orthorhombic Rb1 S1 Se1 Ti1 (space group Pmm2), on the lattice of KTiSSe
functional: hybrid DFT (HSE06)
magnetic moment per atom: 0.25 μB/atom

Ga3Te2S (space group P-3m1), P-3m1 order with 17% unlike pairs
functional: DFT (r2SCAN)
formation energy: -0.25 eV atom⁻¹

ScSbNi2O6 (space group R3)
functional: PBE+U
largest local magnetic moment (spin contribution): 1.770 Bohr magnetons
measured: ordered moment = 1.87 μB (trigonal corundum-related Ni3TeO6 type, for Ni, 1.7 K, neutron powder diffraction)

tetragonal Ba2 O6 Ru1 Ta1 (space group P4/mmm), +1.2% biaxial strain in the (001) plane
functional: DFT (PBEsol)
magnetic moment per atom: 0.11 μB/atom

Ta2O5 (space group Pbam)
functional: DFT (PBE)
me*: 0.72 m0

orthorhombic Ge1 Si5 (space group Imm2), at 2 GPa
functional: DFT (r2SCAN)
calculated minimum direct band gap: 1.226 eV

rhombohedral Ba1 La1 O6 Ru1 Sr1 (space group R3)
functional: SevenNet-l3i5+D3(BJ) (machine-learned potential)
atomic volume: 15.4 Å³/atom

K2CuF4 (space group P21/c)
functional: DFT (PBE)
magnetic moment per atom: 0.14 μB/atom

face-centered cubic Ti
functional: DFT (LDA)
C44: 55.58 GPa

orthorhombic Co2 Cu1 Ge2 (space group Pmma)
functional: DFT (PBE)
atomic volume: 13.0 Å³/atom

trigonal Al1 B1 N3 Sc1 (space group P3m1)
functional: HSEsol
calculated band gap: 3.76 eV

cubic Au7 Mo1 (space group Im-3m)
functional: DFT (PBEsol)
electronic DOS in a window of about ±0.2 eV centered on the Fermi energy: 0.507 states/eV per atom
DOS spin polarization near EF: 10.64 %
largest local magnetic moment (spin contribution): 2.482 Bohr magnetons